| crystal | symmetry | system | theory | remark | result | experiment |
|---|---|---|---|---|---|---|
| beta′-molybdenum trioxide | P21/c | - | rev-vdW-DF2 | - | lattice constant a 7.304 Å; lattice constant b 7.475 Å; lattice constant c 10.45 Å; density 4.557 g/cm³; mean distance to the nearest neighbour 1.768 Å; β of the conventional cell 132.7 ° | a = 7.425 Å (neutron powder diffraction, on the paper's own axes); MoO3 (Pnma): density 4.69 g/cm³ (298 K) |
| VPtTe4 | P2/m | at p = 6 GPa | DFT (PBEsol) | - | lattice constant a 5.445 Å; lattice constant b 3.735 Å; lattice constant c 6.721 Å; density 9.191 g/cm³; mean distance to the nearest neighbour 2.646 Å | - |
| Mn2FeNi3 | Pmmm | - | DFT (PBEsol) | - | lattice constant a 2.432 Å; lattice constant b 3.563 Å; lattice constant c 7.308 Å; density 8.962 g/cm³; mean distance to the nearest neighbour 2.418 Å | - |
| NaLaSn2O6 | I-42m | +2% biaxial strain in the (110) plane | DFT (PBEsol) | - | lattice constant a 5.622 Å; lattice constant c 8.366 Å; density 6.223 g/cm³; mean distance to the nearest neighbour 2.157 Å; shortest distance from Na to its first shell of neighbours 2.617 Å; longest distance from Na to its first shell of neighbours 2.811 Å | - |
| Cr2RuBC | Pnnm | - | DFT (PBE) | - | lattice constant a 6.992 Å; lattice constant b 9.599 Å; lattice constant c 2.865 Å | - |
| Nb2CSi | R-3m | at p = 15 GPa | DFT (PBE) | - | lattice constant a 3.113 Å; lattice constant c 19.03 Å; density 7.049 g/cm³; mean distance to the nearest neighbour 2.284 Å; shortest distance from Si to its first shell of neighbours 2.679 Å; longest distance from Si to its first shell of neighbours 2.679 Å | - |
| Fe5Ni | Cmmm | uniaxial strain ε = -0.5% along [100] | DFT (PBEsol) | - | lattice constant a 2.798 Å; lattice constant b 3.929 Å; lattice constant c 11.81 Å; density 8.639 g/cm³; mean distance to the nearest neighbour 2.410 Å; shortest distance from Ni to its first shell of neighbours 2.408 Å | - |
| MnIrB2P2 | P1 | at p = 4 GPa | DFT (PBEsol) | doubtful: the cells may differ in a second way, such as a distortion that only some of them made, so their differences needn't come from the stated change | lattice constant a 3.378 Å; lattice constant b 4.064 Å; lattice constant c 5.021 Å; density 8.274 g/cm³; mean distance to the nearest neighbour 2.077 Å; shortest distance from Ir to its first shell of neighbours 2.134 Å | - |
| Fe3CoNi2 | Pmmm | - | DFT (PBE) | - | lattice constant a 2.517 Å; lattice constant b 3.547 Å; lattice constant c 7.614 Å; density 8.399 g/cm³; mean distance to the nearest neighbour 2.516 Å; shortest distance from Co to its first shell of neighbours 2.517 Å | - |
| ScVFe4 | P-3m1 | - | DFT (PBE) | - | lattice constant a 4.786 Å; lattice constant c 7.827 Å | - |
| PbGeSi14 | P-42m | uniaxial strain ε = +0.8% along [001] | DFT (PBE) | - | lattice constant a 5.566 Å; lattice constant c 11.24 Å; density 3.208 g/cm³; mean distance to the nearest neighbour 2.403 Å; shortest distance from Si to its first shell of neighbours 2.380 Å; longest distance from Si to its first shell of neighbours 2.600 Å | - |
| copper indium oxide | R-3m | at p = 20 GPa | DFT (PBE) | - | lattice constant a 3.221 Å; lattice constant c 14.25 Å; density 8.187 g/cm³; mean distance to the nearest neighbour 2.204 Å; mean distance from the Cu site to its 6 nearest neighbours 2.211 Å | - |
| HfNb4N5 | Immm | at p = 15 GPa | DFT (PBEsol) | - | lattice constant a 3.057 Å; lattice constant b 4.308 Å; lattice constant c 15.56 Å; density 10.05 g/cm³; mean distance to the nearest neighbour 2.152 Å; shortest distance from Hf to its first shell of neighbours 2.144 Å | - |
| LaYV2O6 | P-3m1 | FM | DFT (PBEsol) | - | lattice constant a 3.515 Å; lattice constant c 12.11 Å; density 5.454 g/cm³; mean distance to the nearest neighbour 2.031 Å | - |
| rock-salt hafnium nitride | Fm-3m | at p = 4 GPa | DFT (PBEsol) | - | lattice constant a 4.477 Å; density 14.25 g/cm³; mean distance to the nearest neighbour 2.238 Å; shortest distance from Hf to its first shell of neighbours 2.238 Å; longest distance from Hf to its first shell of neighbours 2.238 Å; change in volume -1.330 % | HfN (cubic, Fm-3m) at ambient pressure: a = 4.51 Å (powder); HfN (fcc, Fm-3m) at ambient pressure: density 13.94 g/cm³ |
| hexagonal InGaO3 | - | - | DFT (LDA) | - | lattice constant a 3.300 Å; lattice constant c 11.95 Å; density 6.854 g/cm³; mean distance to the nearest neighbour 1.974 Å | a = 3.31, c = 12.039 Å (diffraction) |